8H-SiC: theory against experiment

### Volume
| source | value | notes |
|---|---|---|
| CHGNet 0.3.0 (machine-learned potential) | 10.49 Å³/atom | calculated |
| PET-MAD-S 1.6 (machine-learned potential) | 10.35 Å³/atom | calculated |
| PET-MAD-S 1.6+D3(BJ) (machine-learned potential) | 10.24 Å³/atom | calculated |
| PET-OMAD-S+D3(BJ) (machine-learned potential) | 10.17 Å³/atom | calculated |
| HSE06 hybrid DFT | 10.26 Å³/atom | calculated |
| r²SCAN+rVV10 | 10.3 Å³/atom | calculated |
| EDIP (force field) | 10.38 Å³/atom | calculated |
| DFT (PBEsol) | 10.34 Å³/atom | calculated |
| SevenNet-l3i5 (machine-learned potential) | 10.5 Å³/atom | calculated |
| MACE-MPA-0+D3(BJ) (machine-learned potential) | 10.34 Å³/atom | calculated |
| SCAN+rVV10 | 10.29 Å³/atom | calculated |
| DFT-LDA | 10.14 Å³/atom | calculated |
| r2SCAN meta-GGA | 10.33 Å³/atom | calculated |
| DFT (PBE) | 10.5 Å³/atom | calculated |
| measured | 10.34 Å³/atom | 8-layer polytype, diffraction |